Calculated properties

MnCoOS (space group Cm), -1% uniaxial strain along [010] | PBE | cell volume per atom: 13.6 Å³ per atom
Hf2ZrTiO8 (space group I-42m) | PBE | length of lattice vector a: 5.045 angstrom | lattice parameter c: 10.51 angstrom | ρ_calc: 7.745 g cm⁻³ | mean nearest-neighbor separation: 1.983 angstrom | shortest Ti–neighbor distance in the first coordination shell: 1.863 angstrom | distance from Ti to its farthest first-shell neighbor: 1.863 angstrom
rock-salt SeSn (space group Fm-3m) | PBEsol | compression modulus: 56 GPa; vs observed: SeSn (alpha-SeSn, GeS type, orthorhombic Pnma): bulk modulus = 31.1 GPa (synchrotron powder XRD in DAC)
GaO₃Sc (space group P3m1), on the lattice of AlScO3 | PBE+D3(BJ) (remark: without LO-TO splitting) | highest Γ-point phonon frequency: 730 1/cm
Ni₃PdSi₄ (space group Pm) | MACE-MPA-0 (machine-learned potential) | cell volume per atom: 12.8 Å³ per atom
TiTa3Co8 (space group P-4m2) | r2SCAN (remark: doubtful) | net magnetization: 0.91 μB/atom
S₄Sn₃Te₄Ti (space group C2/m) | LAK | D(E) averaged from about 0.4 eV below to about 0.4 eV above E_F: 0.316 states/eV per atom
BaSrPb2O6 (space group Fm-3m) | WC (remark: doubtful) | speed of sound (longitudinal, polycrystalline): 5.024 km s⁻¹ | transverse elastic wave velocity in the polycrystal: 2.834 km s⁻¹ | θ_D^el: 372.9 K
Pb2TiNbO6 (space group P4/mmm) | PBEsol (remark: without LO-TO splitting) | highest Γ-point phonon frequency: 631 1/cm
Na2HCl (space group R-3m) | LDA | calculated direct band gap: 3.823 eV
Mg₆S₂Se₃Te (space group P3m1) | LDA | formation enthalpy: -1.25 eV/atom
O₆Pb₂TiZr (space group P4mm) | PBEsol | static dielectric constant ε_0: 129.9; vs observed: PbZr0.5Ti0.5O3 (tetragonal perovskite, mainly c-axis oriented, slight rhombohedral content, P4mm): static permittivity = 250 (film, along c, 300 K, LCR meter)
Cs5Ag3 (space group P3m1) | r2SCAN+D4 (remark: doubtful: it includes the strain energy of another functional's geometry) | formation enthalpy: 0.18 eV/atom
baddeleyite-type O₂Ti, -1.5% biaxial strain in the (010) plane, other dimensions held | r2SCAN | calculated bandgap: 2.55 eV; vs observed: unstrained O2Ti (phase not stated): band gap = 3.0 eV (bulk)
Se₃W (space group P4/ncc), -3% biaxial strain in the (001) plane, other dimensions held | GFN1-xTB (tight binding) (remark: doubtful: it relaxed to a cell whose proportions differ from the given one's by over 8%) | orientationally averaged effective hole mass (harmonic average): 1.017 m0 | ΔE vs. the undeformed cell: 29.73 meV/atom | mean in-plane stress (negative in compression): -6.467 GPa
AsNb (space group Fm-3m) | SCAN | D(E) averaged from about 0.2 eV below to about 0.2 eV above E_F: 0.848 states/eV per atom | Fermi-surface average of v_F: 5.805 10⁵ m/s
antiperovskite CCdNi₃ | LAK | D(E) averaged from about 0.2 eV below to about 0.2 eV above E_F: 0.821 states/eV per atom
AlCr₄CuS₈ (space group F-43m), -1% biaxial strain in the (111) plane | PBE (remark: doubtful) | D(E) averaged from about 0.4 eV below to about 0.4 eV above E_F: 0.095 states/eV per atom | spin polarization near the Fermi level: 30.73 %
MoS₂Se₂V (space group P3m1), +1.2% biaxial strain in the (0001) plane | LDA (remark: doubtful: the average over energy may be far from the value at the Fermi level itself, and can even change the other way) | D(E) averaged from about 0.2 eV below to about 0.2 eV above E_F: 0.375 states/eV per atom | spin polarization near the Fermi level: -34.26 %
Se₃SnZr (space group R3m) | SevenNet-l3i5 (machine-learned potential) (remark: without LO-TO splitting) | highest Γ-point phonon frequency: 214 1/cm
LaRu3Si2 (space group P6/mmm) | rVV10 (remark: doubtful: it includes the strain energy of another functional's geometry) | formation enthalpy: -0.53 eV/atom
LaScTa2O8 (space group P2) | PBEsol (remark: doubtful) | orientationally averaged effective hole mass (harmonic average): 3.157 m0
AlAs₃B₂ (space group Cmcm) | rev-vdW-DF2 | calculated bandgap: 0.37 eV
In2GaN3 (space group I-4m2) | PBE+D3(BJ) | compression modulus: 141 GPa